DFT results

bromellite (BeO) by revPBE -> isotropic shear modulus 150 GPa, isotropic modulus of elasticity E 360 GPa, orientation-averaged Poisson's ratio 0.201, C11 413 GPa, C12 110 GPa, C13 78.8 GPa [expt.: shear modulus 168 GPa (isotropic average of measured elastic constants), Young's modulus 400 GPa (ceramic, hot-pressed), Poisson's ratio 0.26 (ceramic), C11 470 GPa (bromellite, 298 K), C12 126.5 GPa (wurtzite, 298 K, ultrasonic), C13 88 GPa (bromellite)]
skutterudite CoAs3 (Im-3) by PBE -> formation energy -0.30 eV per atom
cubic LiH (Fm-3m) by RPBE -> longitudinal acoustic velocity (v_L) 10.5 km s⁻¹, transverse sound velocity v_t 7.06 km s⁻¹, Debye temperature θ_D 1123 K [expt.: longitudinal speed of sound 10.15 km/s (polycrystal, 298 K, 7Li isotope, Voigt average of single-crystal constants, ultrasound), transverse speed of sound 6.7 km/s (polycrystal, 298 K, 7Li isotope, shock waves), Debye temperature 1190 K (calorimetric, 7Li isotope, low-temperature value)]
kamiokite (Fe2Mo3O8) by r2SCAN -> formation energy -1.88 eV per atom
spinel ZnFe2O4 (Fd-3m) by RPBE -> spin magnetic moment of Fe 3.71 μ_B, spin magnetic moment of O 0.08 μ_B [expt.: ordered moment 4 μB (for Fe, 4.2 K)]
rock-salt VO (Fm-3m) by r2SCANh -> calculated direct band gap 3.25 eV
rhombohedral RbTbSe2 (R-3m) by r2SCAN (remark: 4f levels left out) -> calculated direct band gap 3.06 eV
cubic BaSnO3 (Pm-3m) by PBE+D3 -> cell parameter a 4.149 Å [expt.: a = 4.11 Å (cubic)]
Eu2O2(SO4) (C2/c) by r2SCAN+D3 -> spin magnetic moment of Eu 5.97 μ_B, spin magnetic moment of O 0.15 μ_B
chalcopyrite-type ZnSnP2 by r2SCANh (remark: of the electrons alone, at long wavelengths) -> index of refraction (n) 3.12, birefringence 0.00840
triclinic Cs2In2(Te4O10)(TeO3)2 (P-1) by rVV10 -> volume 18.3 Å3/atom [expt.: volume 17.95 Å³/atom (298 K, diffraction)]
Ca5(PO4)3F (P63/m) by revPBE -> cell parameter a 9.638 Å, lattice parameter c 6.962 Å [expt.: a = 9.38, c = 6.89 Å (H5_7 type)]